First-principles data

- WPbSrO$_5$ in C2/m: r2SCAN volume 17.1 Å³ per atom
- TmCoNi3B4 in P21/m, no spin: PBE volume 9.8 Å³ per atom
- Na$_4$BCO$_3$ in P$\bar{3}$1m: PBE volume 15.0 Å³ per atom
- SrCsBr$_2$Cl in Cmcm: r²SCAN+rVV10 volume 36.7 Å³ per atom
- Co2Mn3O8 in C2/m: r²SCAN+U volume 10.5 Å³ per atom [measured: Co2Mn3O8 (Pmn21): volume 10.16 Å³/atom (diffraction)]
- antifluorite dilithium sulfide: PBE volume 15.5 Å³ per atom [measured: volume 15.62 Å³/atom (diffraction)]
- VB$_3$C in Pmn2$_1$, ISPIN = 1: r2SCAN volume 7.4 Å³ per atom
- Bi$_2$Sr$_2$Ba$_4$O$_{11}$ in P1: r2SCAN volume 17.7 Å³ per atom
- CdMg$_2$Sb$_2$ in P3m1: HSE06 volume 26.4 Å³ per atom
- SnPbS$_3$ in Pnma: r2SCAN volume 24.4 Å³ per atom
- RbAlH2 in Cmcm: HSE06 volume 21.6 Å³ per atom
- Cd$_2$Na$_6$S$_5$ in Imm2: r2SCAN volume 24.9 Å³ per atom
- SnIn$_2$S$_4$ in Fd$\bar{3}$m: r2SCAN volume 25.7 Å³ per atom
- ThClF3 in C2/m: r²SCAN+rVV10 volume 15.7 Å³ per atom
- olivine lithium cobalt arsenate: r²SCAN+U volume 10.9 Å³ per atom
- GaNi$_3$Mg$_2$ in P$\bar{3}$m1, ISPIN = 1: r2SCAN volume 12.9 Å³ per atom
- tau-Co$_{23}$B$_6$: r2SCAN volume 9.6 Å³ per atom [measured: volume 9.87 Å³/atom (diffraction)]
- ZnNaGeF$_7$ in Ima2: HSE06 volume 14.3 Å³ per atom
- SBr2 in I-42d: r²SCAN+D4 volume 31.1 Å³ per atom
- IrCrO$_4$ in Pmmm: r2SCAN volume 10.1 Å³ per atom
- Ba4Bi2S in P21/c: PBE volume 45.2 Å³ per atom
- KBSe$_3$ in Cc: r²SCAN+rVV10 volume 24.9 Å³ per atom
- antifluorite dipotassium hexabromoplatinate: r2SCAN volume 31.1 Å³ per atom [measured: volume 30.80 Å³/atom (diffraction)]
- ScSiTe$_3$ in R$\bar{3}$: r²SCAN+rVV10 volume 30.7 Å³ per atom
- USiB in P6$_3$/mmc, ISPIN = 1: r2SCAN volume 14.4 Å³ per atom
- Sc2ZrAs2Se2 in C2/m: r²SCAN+rVV10 volume 23.4 Å³ per atom
- Zn$_2$RhLa in Pnma: r2SCAN volume 19.6 Å³ per atom
- PtH in F-43m: r2SCAN volume 9.7 Å³ per atom
- Ni3Al3Si4 in Im-3m: r2SCAN volume 13.3 Å³ per atom
- orthorhombic AgCsCl$_2$: optB86b-vdW volume 29.2 Å³ per atom [measured: volume 29.84 Å³/atom (diffraction)]
- dichlorodioxomolybdenum(VI) (MoO$_2$Cl$_2$) in Fmm2: vdW-DF3-opt2 volume 20.7 Å³ per atom
- magnesium thioaluminate (MgAl$_2$S$_4$) in Pmn2$_1$: r²SCAN+rVV10 volume 21.7 Å³ per atom [measured: MgAl2S4 (Pnma): volume 19.10 Å³/atom (diffraction)]